Computed values

| Crystal | Space group | Case | observed | Functional | Remark | Result |
|---|---|---|---|---|---|---|
| La3P2S | I4/mmm, tetragonal | - | - | r2SCAN meta-GGA | - | magnetic moment 0.00 μ_B/atom |
| Ti2Ni3Si | P63/mmc | - | - | DFT (PBE) | - | density 6.55 g/cc; ΔE vs. competing phases 33 meV atom⁻¹; E_coh 5.52 eV per atom; density of states at the Fermi energy 1.00 per eV per atom |
| Ba3FeO4 | R-3c | - | - | r²SCAN+U | - | calculated direct band gap 2.69 eV |
| Ba3CaSe4 | P-3m1 | - | - | r2SCAN meta-GGA | - | formation energy from the elements -2.28 eV per atom |
| KAsF6 | Fm-3m | - | - | r2SCAN meta-GGA | - | density 2.27 g/cc; ΔE vs. competing phases 30 meV atom⁻¹; E_coh 3.74 eV per atom |
| SrHCl | P4/nmm | - | - | G0W0@r²SCAN, before the exciton | - | calculated G₀W₀ quasiparticle gap (excitonic effects neglected) 6.42 eV |
| Tb2NiN2 | I4/mmm, tetragonal | - | - | r2SCAN meta-GGA | - | density 9.33 g/cc; ΔE vs. competing phases 66 meV atom⁻¹; density of states at the Fermi energy 0.14 per eV per atom |
| NdAc | P4/mmm, tetragonal | - | - | r2SCAN meta-GGA | - | Nd d-orbital PDOS at the Fermi level 1.1 per eV per Nd atom |
| tantalum(V) oxide | P6/mmm, hexagonal | - | Ta2O5 (phase not stated): formation enthalpy = -489 kcal/mol (298 K) | r2SCAN meta-GGA | - | formation energy from the elements -2.95 eV per atom |
| InGaAl2P4 | I-42m, tetragonal | - | - | r²SCAN+rVV10 | - | density 3.50 g/cc; ΔE vs. competing phases 8 meV atom⁻¹; E_coh 3.99 eV per atom |
| NaRuIrO6 | P21/m | - | - | r2SCAN meta-GGA | - | magnetic moment 0.00 μ_B/atom |
| Dy2InGe2 | P4/mbm, tetragonal | - | volume = 22.20 Å³/atom (120 K, diffraction) | DFT (PBE) | - | volume 23.0 Å^3/atom |
| Ga3Al2As5 | Imm2, orthorhombic | - | Al0.40Ga0.60As (alloy, F-43m): band gap = 1.92 eV (film, 296 K, band-edge photoluminescence peak energy, composition by AES) | HSE06 hybrid DFT | - | calculated direct band gap 1.90 eV |
| α-aluminium oxide | - | - | formation enthalpy = -1675.7 kJ/mol (corundum, single crystal, 298.15 K, combustion calorimetry) | r2SCAN meta-GGA | - | formation energy from the elements -3.31 eV per atom |
| LiGaO2 | P41212 | - | - | a fit to the RPA's screening (on r²SCAN's bands) | - | screening wave vector 1.36 Å⁻¹ |
| V3(BO3)2 | Pnnm, orthorhombic | - | - | r2SCAN meta-GGA | - | density 4.16 g/cc; ΔE vs. competing phases 92 meV atom⁻¹; E_coh 6.35 eV per atom |
| molybdenum(III) chloride | R-3c, rhombohedral | - | MoCl3 (phase not stated): density = 3.74 g/cm³ | r²SCAN+U+rVV10 | - | density 3.73 g/cc; ΔE vs. competing phases 66 meV atom⁻¹ |
| CsScF4 | P4/mmm, tetragonal | - | - | r²SCAN+rVV10 | - | magnetic moment 0.00 μ_B/atom |
| lithium aluminum ditelluride | P-4m2, tetragonal | - | - | HSEsol | - | formation energy from the elements -0.81 eV per atom |
| Na5OsO6 | C2/m, monoclinic | - | - | r2SCAN meta-GGA | - | largest local moment 0.41 μB; μ0M 0.00 T; energy by which FM order is favored over the best competing order -5 meV per magnetic atom |
| Rb2K4S3 | Ama2, orthorhombic | - | - | r2SCAN meta-GGA | - | formation energy from the elements -1.24 eV per atom |
| fluorite-type lead difluoride | - | - | band gap = 5.0 eV (CaF2 type, approximate) | HSE06 hybrid DFT | - | calculated direct band gap 5.85 eV |
| half-Heusler HfIrSb | - | - | - | rev-vdW-DF2 | - | density 13.06 g/cc; ΔE vs. competing phases -190 meV atom⁻¹ |
| Rb3BAs2 | C2/c, monoclinic | - | - | HSE06 hybrid DFT | - | calculated direct band gap 2.39 eV |
| K3Sb3O8 | P-3m1, trigonal | - | - | r2SCAN meta-GGA | - | magnetic moment 0.00 μ_B/atom |
| cupric chromate | Cmcm, orthorhombic | - | - | r2SCAN meta-GGA | - | formation energy from the elements -1.44 eV per atom |
| Ca2Sb | I4/mmm, tetragonal | - | - | r²SCANh | - | magnetic moment 0.00 μ_B/atom |
| double perovskite Sr2NiReO6 | - | - | - | r²SCAN+U | - | calculated energy band gap 0.00 eV |
| Rb5AuBi2 | C2/m, monoclinic | - | - | r²SCAN+rVV10 | - | formation energy from the elements -0.49 eV per atom |
| Mg4Ir4BP | C2 | no spin | - | r2SCAN meta-GGA | - | volume 16.0 Å^3/atom |
| Nd5Tl3 | I4/mcm | - | - | DFT (PBE) | 4f moments left out | magnetic moment 0.00 μ_B/atom |
| BaFeH8 | I-4m2 | - | - | r2SCAN meta-GGA | - | density 3.60 g/cc; ΔE vs. competing phases 10 meV atom⁻¹; E_coh 2.77 eV per atom |